Calculated properties

Mo2Se3Te in P3m1, +2.4% biaxial strain in the (0001) plane
functional: PBE+D3(BJ)
computed E_gap: 0.37 eV
observed: Mo2Se3Te (alloy, P63/mmc): optical gap 1.42 eV (1 layer, photoluminescence peak)

CdI2-type tin(IV) selenide, (0001) in-plane biaxial strain of -1%
functional: PBE+D3(BJ)
computed E_gap: 0.42 eV
observed: unstrained SnSe2 (P-3m1): band gap 1.05 eV (approximate value)

monoclinic Al1 Br1 P1 Rb1 in Cc, (100) in-plane biaxial strain of +0.5%
functional: HSE06
computed E_gap: 2.89 eV

ScCu2GaO4 in P-3m1
functional: GW (G0W0 from PBE)
computed E_gap: 1.96 eV

2H-tungsten diselenide
functional: GW (G0W0 from LDA)
computed E_gap: 1.36 eV
observed: band gap 1.23 eV

tetragonal Mo1 O6 W1 in P4mm, ε_biax = -2.4% in the (001) plane, all other strains zero
functional: HSE06@PBE
computed E_gap: 1.82 eV

HfF4 in P2/c
functional: HSEsol
computed E_gap: 8.47 eV

orthorhombic As1 In2 Sb1 in Pmn2₁
functional: HSE06
remark: doubtful: the step to a band edge, which was taken from another method's bands, may not hold here
computed E_gap: 0.00 eV
observed: InAs0.50Sb0.50 (alloy, zinc blende, F-43m): band gap 0.11 eV (film, 5 K, magneto-infrared transmission)

hexagonal close-packed aluminum, initially HCP
functional: r2SCAN
computed E_gap: 0.00 eV
observed: Al (phase not stated): band gap 0 eV (a metal, no gap)

tetragonal Si3 Sn1 in P-4m2, (001) in-plane biaxial strain of -1.5%
functional: PBE0
computed E_gap: 1.38 eV

B1 rubidium bromide
functional: HSE06@PBE
computed E_gap: 5.45 eV
observed: band gap 7.4 eV (rocksalt)

orthorhombic Ge2 Ni1 Pt1 in Pmc2₁, -2.4% uniaxial deformation along [010]
functional: r2SCAN
computed E_gap: 0.00 eV

rhombohedral As3 Mg2 P1 Pb2 in R3m
functional: PBEsol
computed E_gap: 0.00 eV

trigonal Re4 S3 Se5 in P3m1
functional: LDA
computed E_gap: 0.00 eV

trigonal Li1 Na3 S4 in P-3m1, (0001) in-plane biaxial strain of +1.2%
functional: HSE06@PBE
computed E_gap: 2.43 eV

cubic Ba3 O1 Si1 in Pm-3m
functional: HSE06
computed E_gap: 0.00 eV
observed: Ba3 O1 Si1 (orthorhombic inverse perovskite, Pnma): band gap 0.62 eV (ceramic, 300 K, diffuse reflectance)

rhombohedral O2 Pt1 Sn1 in R-3m
functional: r2SCAN
computed E_gap: 0.00 eV

zinc-blende SiGe
functional: PBE0@PBE
computed E_gap: 1.69 eV
observed: Si0.5Ge0.5 (alloy, amorphous): optical gap 1.45 eV (film, hydrogenated a-Si,Ge:H, about 50 at.% Ge, glow discharge, Tauc plot)

orthorhombic Ge3 O8 Si1 in Cmmm, (100) in-plane biaxial strain of +1%
functional: PBE0@PBE
computed E_gap: 4.20 eV

tetragonal Ga1 N4 Sc3 in P4/mmm, at the lattice parameters of Sc₃InN₄
functional: HSE06
computed E_gap: 1.36 eV

orthorhombic N3 Nb1 Ta2 in Ima2
functional: BLYP
computed E_gap: 0.00 eV

alpha-nickel monosulfide, initial structure: P-3m1
functional: r2SCAN
computed E_gap: 0.00 eV
observed: band gap 0.15 eV (hexagonal NiAs-type, low-temperature phase, single crystal, optical reflectivity)

Cr3Si-type trimolybdenum silicide
functional: PBE
computed E_gap: 0.00 eV
observed: band gap 0 eV (a metal, no gap)

orthorhombic Ge2 Ni1 Ti1 in Pmn2₁, -2.25% [100] uniaxial strain, lateral dimensions fixed
functional: PBEsol
computed E_gap: 0.00 eV